Within revPBE+D3(BJ), GeSiO4(100) (P-42_1m, No. 113) (4.3 Å thick) is found to have a computed smallest direct gap of 3.348 eV.

Within HSEsol, a sheet of Sn3ZnO4 (Pmm2) (2 layers) is found to have a computed smallest direct gap of 2.254 eV.

Within DFT (r2SCAN), LiCuS(101) (P4_2/mmc, No. 131) (12.7 Å thick) is found to have a computed smallest direct gap of 1.257 eV.

Within HSE06@PBE, anatase-type ZrO2(110) (8.5 Å thick) is found to have a computed smallest direct gap of 5.617 eV. In experiments on bulk ZrO2 (monoclinic, P21/c), the smallest direct gap is 5.3 eV (electron energy loss spectroscopy).

Within hybrid DFT (HSE06), a (11-20) thin film of SrMg2CO (~8 Å thick, indexed on the ordered crystal's axes, outermost Sr replaced by Ba) (remark: doubtful: the step to a band edge, which was taken from another method's bands, may not hold here) is found to have a computed smallest direct gap of 0.229 eV.

Within DFT (PBE), chalcopyrite ZnSnP2(110) (6.0 Å thick) is found to have a computed smallest direct gap of 0.538 eV. When bulk ZnSnP2 (chalcopyrite, I-42d) is measured, the band gap is 1.66 eV (at Γ).

Within PBE+D4, MgZnO2(110) (P4/mmm, No. 123) (6.4 Å thick) is found to have a computed smallest direct gap of 2.651 eV. Experimentally, MgZnO2 (alloy, P63mc) has a band gap of 4.5 eV (film).

An atomically thin sheet of ZrS2 (P6_3mc, No. 186) (1-layer) was studied in HSE06@PBE, where its computed smallest direct gap equals 2.876 eV.

Within DFT (PBEsol), Sr2PH (P3m1, No. 156) is found to have a computed smallest direct gap of 1.530 eV.

Zn3STe2 (I-4m2) was studied in hybrid DFT (HSE06), where its computed smallest direct gap equals 1.945 eV.

InAl2P2As(11-20) (P3m1, No. 156) (4.0 Å thick) was studied in HSE06@PBE, where its computed smallest direct gap equals 2.851 eV.

An atomically thin sheet of Cd2HgCl6 (C2/m, No. 12) (2 ML) was studied in HSE06@PBE, where its computed smallest direct gap equals 4.034 eV.

Within DFT (PBEsol), CaAgAs(11-20) (P6_3/mmc, No. 194) (4.4 Å thick) is found to have a computed smallest direct gap of 0.499 eV.

Within PBE+rVV10L, β-PbO is found to have a computed smallest direct gap of 2.140 eV. Experiment gives PbO (P4/nmm) a smallest direct gap of 2.84 eV (300 K, optical absorption).

A (111) slab of cuprite (Cu2O) (7.5 Å thick) was studied in HSE03, where its computed smallest direct gap equals 1.643 eV. When bulk Cu2O (cuprite, Pn-3m) is measured, the band gap is 2.17 eV (single crystal, 1.2 K, optical absorption).

Within DFT (PBEsol), In2NP(11-20) (P3m1, No. 156) (7.6 Å thick) is found to have a computed smallest direct gap of 0.685 eV.

Within hybrid DFT (HSE06), an atomically thin sheet of InGa5Te6 (Cm, No. 8) (1-layer) is found to have a computed smallest direct gap of 2.031 eV.

Within HSE06@PBE, a (001) slab of thenardite (Na2SO4) (Fddd, No. 70) (15.6 Å thick) is found to have a computed smallest direct gap of 6.495 eV.

Within HSE06@PBE, the (001) surface of rock-salt BaS (Fm-3m) (12.9 Å film) is found to have a computed smallest direct gap of 3.057 eV. In the lab, bulk BaS (NaCl structure, Fm-3m) shows a smallest direct gap of 3.94 eV (2 K, at X).

Within HSE06@PBE, Si2CO2 (I-4m2, No. 119) is found to have a computed smallest direct gap of 4.090 eV.

Al2GeSiO7(010) (Cm, No. 8) (11.8 Å thick) was studied in PBE0@PBE, where its computed smallest direct gap equals 5.692 eV.

InGa2P3(10-10) (P6_3mc, No. 186) (10.2 Å thick) was studied in HSE06@PBE, where its computed smallest direct gap equals 1.829 eV.

Within PBE0@PBE, Mg3P2 (P-3m1, No. 164) is found to have a computed smallest direct gap of 3.227 eV. When Mg3P2 (Ia-3) is measured, the band gap is 1.6 eV (approximate value).

Within PBE0@PBE, InAlPAs(010) (Pm, No. 6) (14.3 Å thick) is found to have a computed smallest direct gap of 2.607 eV.

Within DFT (r2SCAN), rocksalt AgCl is found to have a computed smallest direct gap of 3.412 eV. As measured, it has a smallest direct gap of 5.1 eV (roughly, at an unstated temperature, from the absorption edge).

Within WC, GaBP2(11-20) (P3m1, No. 156) (7.1 Å thick) is found to have a computed smallest direct gap of 1.213 eV.

An atomically thin sheet of 3R-MoS2 (R3m, No. 160) (3 ML) was studied in HSE06@PBE, where its computed smallest direct gap equals 2.272 eV.

α-GeSe (Pnma, No. 62) was studied in HSE06@PBE, where its computed smallest direct gap equals 1.420 eV. Measurements on it find a smallest direct gap of 1.21 eV (orthorhombic layered, 300 K, photoreflectance).

Within r2SCAN+rVV10, corundum-type In2O3(0001) (4.9 Å thick) is found to have a computed smallest direct gap of 1.612 eV. Experimentally, bulk In2O3 (Ia-3) has an optical gap of 3.7 eV.

BeCdSSe(11-20) (R3m, No. 160) (7.7 Å thick) was studied in PBE+D3(BJ), where its computed smallest direct gap equals 2.368 eV.

Within DFT (LDA), the (010) surface of Ga3As2Sb (Imm2) (6.3 Å film) (remark: doubtful: the gap is so narrow that the bands may be crossed or inverted) is found to have a computed smallest direct gap of 0.797 eV.

Within PBE0@PBE, the (010) surface of Ta2O5 (Cmmm) (19.5 Å film) is found to have a computed smallest direct gap of 4.502 eV. Experiment gives bulk Ta2O5 (Amm2) a band gap of 4.0 eV (powder, diffuse reflectance).